Calculated properties

[PET-OMat-S (machine-learned potential)] TaWSi2C4 (P3m1), (0001) biaxial strain, ε = -1.6%: atomic volume = 11.8 Å^3/atom
[DFT-PBE] AsCu3 (Pm-3m): atomic volume = 13.3 Å^3/atom [measured: AsCu3 (P-3c1): volume = 13.48 Å³/atom (diffraction)]
[PBE+D3(BJ)] WReS2Te2 (P-6m2): atomic volume = 20.8 Å^3/atom
[SevenNet-0 (machine-learned potential)] Cd3Zn2Se5 (R3m), +0.5% biaxial strain in the (11-20) plane: atomic volume = 27.5 Å^3/atom
[DFT-PBEsol] CuSe (Fm-3m): atomic volume = 16.1 Å^3/atom [measured: CuSe (P63/mmc): volume = 19.31 Å³/atom (diffraction)]
[RPBE] PtPdBr8 (Imm2): atomic volume = 30.1 Å^3/atom
[MACE-MPA-0 (machine-learned potential)] CuZn3SbO6 (R-3c): atomic volume = 12.5 Å^3/atom
[optB88-vdW] MoW3 (Ama2): atomic volume = 16.3 Å^3/atom
[PBE+U] CrMoO5 (P4/n): atomic volume = 12.7 Å^3/atom
[DFT-PBE] CuPt-ordered InGaSb2: atomic volume = 33.3 Å^3/atom
[MACE-MPA-0 (machine-learned potential)] PbZrO3 (I4/m): atomic volume = 18.2 Å^3/atom [measured: PbZrO3 (Pbam): volume = 14.27 Å³/atom (100 K, diffraction)]
[MACE-MPA-0 (machine-learned potential)] HfZrO4 (P2_1): atomic volume = 11.5 Å^3/atom
[DFT-PBE] CuPt-ordered InAlP2 (R3m): atomic volume = 23.5 Å^3/atom
[RPBE] LiTi2O4 spinel, (001) biaxial strain, ε = -0.75%: atomic volume = 11.0 Å^3/atom [measured: unstrained LiTi2O4 (Fd-3m): volume = 10.55 Å³/atom (diffraction)]
[GFN1-xTB (tight binding)] In4GaP3As2 (R3m): atomic volume = 26.0 Å^3/atom
[DFT-PBEsol] GeSn2N4 (Pm): atomic volume = 14.8 Å^3/atom
[PET-OMat-S (machine-learned potential)] Sc2AlN3 (P-3m1): atomic volume = 10.5 Å^3/atom
[PET-OMat-S (machine-learned potential)] NaScF4 (P-6), +1% biaxial strain in the (11-20) plane: atomic volume = 11.1 Å^3/atom [measured: unstrained NaScF4 (P31): volume = 12.50 Å³/atom (293 K, diffraction)]
[rev-vdW-DF2] B3N2P (P-6m2): atomic volume = 11.4 Å^3/atom
[DFT-PBE] BaCaTi2O6 (P4mm): atomic volume = 13.0 Å^3/atom
[PET-OMat-S (machine-learned potential)] LaCu2 (P6/mmm), (11-20) biaxial strain, ε = -1%: atomic volume = 20.5 Å^3/atom [measured: unstrained LaCu2 (P6/mmm): volume = 20.76 Å³/atom (diffraction)]
[DFT-r2SCAN] SrSn2 (P6/mmm): atomic volume = 33.1 Å^3/atom
[SevenNet-l3i5 (machine-learned potential)] PdCrO2 (C2/m): atomic volume = 11.8 Å^3/atom
[PBEsol+D3(BJ)] NaLiSO (P3m1), at a pressure of 5 GPa: atomic volume = 14.0 Å^3/atom
[SevenNet-l3i5 (machine-learned potential)] GeSiO4 (C2), -0.8% biaxial strain in the (001) plane: atomic volume = 16.0 Å^3/atom
[DFT (LDA)] Mg2CdZnTe4 (P3m1), 30% unlike-species pairs, P3m1 ordering: atomic volume = 31.7 Å^3/atom
[SevenNet-0 (machine-learned potential)] In5P2As3 (R3m): atomic volume = 28.2 Å^3/atom
[PET-OMAD-S (machine-learned potential)] YNb3C3 (P-6m2) (remark: doubtful: it relaxed to a cell whose proportions differ from the given one's by over 8%): atomic volume = 15.7 Å^3/atom
[SevenNet-0 (machine-learned potential)] Li2AgF4 (Cmmm): atomic volume = 12.9 Å^3/atom
[DFT-PBEsol] Mn2CoNi (P2/m), (001) biaxial strain, ε = +1.2%: atomic volume = 10.4 Å^3/atom
[DFT (LDA)] VWO5 (I4mm): atomic volume = 16.1 Å^3/atom
[DFT-PBE] BaPt5 (P6/mmm), -1.5% biaxial strain in the (0001) plane: atomic volume = 19.4 Å^3/atom